DFT results

Crystal & Space group & Case & Method & Remark & Result & measured \\
\hline
barium titanium tantalum oxide (Ba₂TiTaO₆) & P4/mmm & - & PET-OMat-S (machine-learned potential) & - & lowest zone-center optical phonon frequency (negative if imaginary) 98.10 cm⁻¹ & - \\
AlB2-type holmium diboride & - & +1% (0001) biaxial strain & MACE-MPA-0 (machine-learned potential) & - & atomic volume 12 Å3/atom & unstrained HoB2 (P6/mmm): volume = 11.85 Å³/atom (diffraction) \\
BaCaH4 & Pmn21 & - & PBEsol+D3(BJ) & doubtful: it includes the strain energy of another functional's geometry & formation energy -0.6 eV atom⁻¹ & - \\
barium palladium oxide (Ba₄PdO₆) & R-3c & under biaxial strain of +2.4% in the (10-10) plane, other dimensions fixed & r²SCAN & doubtful & energy relative to the unstrained structure 10.86 meV/atom & - \\
lutetium(III) fluoride (LuF₃) & P-3m1 & - & PBE & doubtful & calculated bandgap energy 7.5 eV & - \\
AlN & F-43m & +1% biaxial strain in the (111) plane & PBE & - & calculated bandgap energy 3.2 eV & unstrained AlN (zincblende, F-43m): band gap = 5.34 eV \\
ilmenite potassium metaantimonate & - & - & LDA & - & effective mass of electrons 0.44 m₀ & - \\
silver arsenide (Ag₅As) & R32 & -0.8% (0001) biaxial strain & PET-OMAD-S (machine-learned potential) & - & atomic volume 17 Å3/atom & - \\
Mg2SiO4 & Fd-3m & -3% biaxial strain in the (001) plane, other dimensions held & PET-OMat-S (machine-learned potential) & - & energy relative to the unstrained structure 24.29 meV/atom; mean biaxial stress (tension positive) -14.54 GPa & - \\
InGa3P2Sb2 & R3m & - & PBE & - & atomic volume 27 Å3/atom & - \\
BaSrAsI & R3m & - & PBE & - & lowest zone-center optical phonon frequency (negative if imaginary) 50.78 cm⁻¹ & - \\
magnesium zinc oxide (Mg₅Zn₂O₇) & C2/m & under biaxial strain of +3% in the (100) plane, other dimensions fixed & PBE & - & mean nearest-neighbour distance 2.150 Å; shortest O–X distance (X in the first shell) 2.129 Å; first-shell O bond distance (max.) 2.213 Å & - \\
lead hafnium zirconium oxide (Pb₃HfZr₂O₉) & Cmmm & - & PBE & doubtful & hole effective mass (harmonic mean over directions) 2.352 m₀ & - \\
Sn3SiC4 & P-43m & - & PBEsol & - & hole effective mass (harmonic mean over directions) 0.500 m₀ & - \\
MnPd intermetallic & C2/m & - & PET-OMat-S (machine-learned potential) & not the ground state & atomic volume 15 Å3/atom & MnPd (P4/mmm): volume = 14.84 Å³/atom (diffraction) \\
β-cadmium diphosphide & P4₃2₁2 & - & PBEsol & - & atomic volume 23 Å3/atom & volume = 23.04 Å³/atom (diffraction) \\